Within rev-vdW-DF2, Ge8SSe7 (space group Pm) (+2.4% uniaxial strain along [010], other dimensions held) is found to have a mean nearest-neighbor separation of 2.557 Å, a shortest Se–neighbor distance in the first coordination shell of 2.571 Å and a longest Se–neighbour distance in the first coordination sphere of 2.632 Å.

A sheet of TiBr2 (+2.4% uniaxial strain along a shortest lattice vector, other dimensions held) was studied in HSE06, where its ionisation energy equals 4.88 eV.

TaNb5N6 (space group C2/m) was studied in PET-MAD-S 1.6 (machine-learned potential), where its softest optical mode frequency at q = 0 (negative if unstable) equals -163.3 1/cm.

MgSnH3 (space group Cmcm) (under an applied pressure of 4 GPa) was studied in PBEsol, where its volume per atom equals 11.0 Å³/atom.

Within PBE, NaFe2O3 (space group P-3m1) (uniaxial [1-100] strain of +1.5%) (remark: not the ground state) is found to have a maximum atom-resolved spin moment of 3.639 μB, an E_strain of 1.254 meV/atom and a tension-positive uniaxial stress of 2.463 GPa.

AgAlOSe (space group Pmm2) (under an applied pressure of 2 GPa) was studied in LDA, where its density of states N(E) averaged over approximately EF ± 0.2 eV equals 0.306 states/eV per atom and its Fermi-surface average of vF equals 5.032 10⁵ m/s.

BaMnO3 (space group Pm-3m) was studied in PBE, where its E_f equals -2.19 eV per atom.

Hg2BiCl (space group R3m) (under an applied pressure of 1.5 GPa) was studied in PET-OMat-S (machine-learned potential), where its volume per atom equals 35.9 Å³/atom.

Within PET-OMAD-S (machine-learned potential), face-centered cubic Nb is found to have a volume per atom of 18.1 Å³/atom. As measured, Nb (Im-3m) has a volume of 18.56 Å³/atom (diffraction).

Within SevenNet-l3i5 (machine-learned potential), Ge3Sc2Se3Te3 (space group C2/m) is found to have a K0 of 44 GPa.

Within optB88-vdW, AlNbO4 (space group P-4m2) (at 2 GPa) (remark: doubtful) is found to have a mh* (harmonic average over directions) of 1.057 m₀.

Within PBEsol, BaAl2B2O7 (space group R32) (+3% biaxial strain in the (0001) plane, other dimensions held) is found to have a softest optical mode frequency at q = 0 (negative if unstable) of 64.16 1/cm, an average high-frequency dielectric constant of 2.515, a polarization-averaged long-wavelength refractive index of 1.586 and a linear birefringence (e-ray index minus o-ray index) of -0.100. As measured, unstrained BaAl2B2O7 (R32) has an electronic permittivity of 2.3 (along c, square of the refractive index at the longest measured wavelength).

MoSeTe (space group P63mc) was studied in PET-OMat-S+D3(BJ) (machine-learned potential), where its K0 equals 55 GPa.

Al (space group I4/mmm) was studied in PBE, where its volumetric mass density equals 2.628 g/cm3, its mean nearest-neighbor separation equals 2.795 Å, its lattice constant a equals 3.492 Å, its unit-cell parameter c equals 2.795 Å and its smallest separation between any aluminum atom and another atom equals 2.795 Å. Experiment gives Al (fcc, Fm-3m) a density of 2.702 g/cm³ (293 K).

Cd5ZnP2BiAs (space group Amm2) was studied in RPBE, where its density of states N(E) averaged over approximately EF ± 0.2 eV equals 0.088 states/eV per atom.

monoclinic HfO2 (space group P21/c) (-1% uniaxial strain along [010]) was studied in PBE, where its volume per atom equals 11.8 Å³/atom. In experiments on unstrained HfO2 (P21/c), the volume is 11.53 Å³/atom (diffraction).

ThB12 (space group Fm-3m) (under an applied pressure of 2.5 GPa) was studied in vdW-DF-cx, where its density of states N(E) averaged over approximately EF ± 0.4 eV equals 0.129 states/eV per atom.

Within r2SCAN, a sheet of Zr2S3Se (remark: doubtful) is found to have a mh* (harmonic average over directions) of 1.236 m₀.

TaSbS5 (space group I4mm) was studied in PBEsol, where its density of states N(E) averaged over approximately EF ± 0.2 eV equals 0.447 states/eV per atom.

Within PET-OMAD-S+D3(BJ) (machine-learned potential), LaLuSi2O7 (space group C2) ([100], [010] shear strain component = +2.25%) is found to have an E_strain of 0.843 meV/atom and a σ_shear of 0.872 GPa.

ordered AlSb0.25As0.5P0.25 (space group P-42m) (lattice parameters set to Ga4SbAs2P values) was studied in PBE, where its mean nearest-neighbor separation equals 2.478 Å and its Al-site bond length averaged over the 4 nearest neighbours equals 2.518 Å.

Within LDA, WRuSi4 (space group C2/m) is found to have a volume per atom of 12.9 Å³/atom.

Within PBE, NbRu2IrO8 (space group Cmm2) (uniaxial [001] strain of +1%) is found to have a calculated VBM–CBM gap of 0.00 eV.

ordered Si0.5Ge0.25Sn0.25 (space group P-4m2) (+0.5% biaxial strain parallel to (110)) was studied in r2SCAN, where its volume per atom equals 24.3 Å³/atom.